crystal, space group, lab value, functional, remark, maximum zone-center phonon frequency (no LO-TO splitting) [cm⁻¹]
Hg₄ZnTe₅, "R3m, no. 160", -, r2SCAN+rVV10, without LO-TO splitting, 180
CaPtIn₂, "Cmcm, no. 63", -, r2SCAN, without LO-TO splitting, 195
Cu₂O₂F, "C2/c, no. 15", -, r2SCAN, has imaginary modes; without LO-TO splitting, 707
rock-salt CdTe, -, CdTe (F-43m): highest zone-centre phonon = 141 cm⁻¹ (Raman scattering), r2SCAN+rVV10, has imaginary modes; without LO-TO splitting, 78
Mg₃Ti₂O₇, "Cmc2₁, no. 36", -, r2SCAN, without LO-TO splitting, 776
Zn2(O2)F4, C2/m, -, r2SCAN+rVV10, without LO-TO splitting, 1611
LiInSi₂O₆ pyroxene, -, -, r2SCAN, without LO-TO splitting, 1063
In2S3, Cmc21, "In2S3 (beta, I41/amd): highest zone-centre phonon = 368 cm⁻¹ (300 K, Raman)", r2SCAN+rVV10, without LO-TO splitting, 360
HfZr₃Se₈, "R3̄m, no. 166", -, r2SCAN+rVV10, without LO-TO splitting, 261
Ni2CrTi3(PO4)6, R3, -, r2SCAN+U, without LO-TO splitting, 1225
K₃OCl, "Pnma, no. 62", -, r2SCAN+rVV10, without LO-TO splitting, 340
Ga₃AlO₆, "P1̄, no. 2", -, r2SCAN, without LO-TO splitting, 780
ZnMnCr₄Se₈, "F4̄3m, no. 216", -, r2SCAN, without LO-TO splitting, 294
Sr₂CuF₆, "Cmce, no. 64", -, r2SCAN, without LO-TO splitting, 515
Ba₂SnS₄, "Ama2, no. 40", -, r2SCAN+rVV10, without LO-TO splitting, 351
MgInCrO₄, "P4₁22, no. 91", -, r2SCAN+U, without LO-TO splitting, 636
Cu₂O₃, "R3̄c, no. 167", -, r2SCAN, without LO-TO splitting, 591
MgZn₂S₃, "Imm2, no. 44", -, r2SCAN, without LO-TO splitting, 363
Sr₆CdSn(BO₃)₆, "R3̄, no. 148", -, r2SCAN, without LO-TO splitting, 1336
LaPd₂Ge₂, "I4/mmm, no. 139", -, r2SCAN, without LO-TO splitting, 218
Mo3Te4, R-3, -, r2SCAN, without LO-TO splitting, 261
Sr7Mn4O13, P21/c, -, r2SCAN+U, without LO-TO splitting, 754
Na₂Cu₂Si₄O₁₁·2H₂O, "P1̄, no. 2", -, r2SCAN, has imaginary modes; without LO-TO splitting, 3817
Bi₄MnSe₇, "Cm, no. 8", -, r2SCAN+rVV10, has imaginary modes; without LO-TO splitting, 216
LiOsO₃, "R3̄c, no. 167", -, r2SCAN, has imaginary modes; without LO-TO splitting, 781
Ca₂Fe(PO₄)₂·4H₂O, "P1̄, no. 2", -, r2SCAN+U, without LO-TO splitting, 3304
Cs₃ScSb₂, "Ibam, no. 72", -, r2SCAN+rVV10, without LO-TO splitting, 248
CuAu-ordered CuAlSe₂, -, -, r2SCAN+rVV10, without LO-TO splitting, 377
Rb₂(N₃)I, "P4/mbm, no. 127", -, r2SCAN+rVV10, without LO-TO splitting, 2106
Cd(C2H6OS)2(SCN)2, P-1, -, r2SCAN+rVV10, without LO-TO splitting, 3154
CsCl-type LaTl, "Pm3̄m, no. 221", -, r2SCAN, without LO-TO splitting, 72
CaNb₄O₁₁, "P6₃22, no. 182", -, r2SCAN, without LO-TO splitting, 883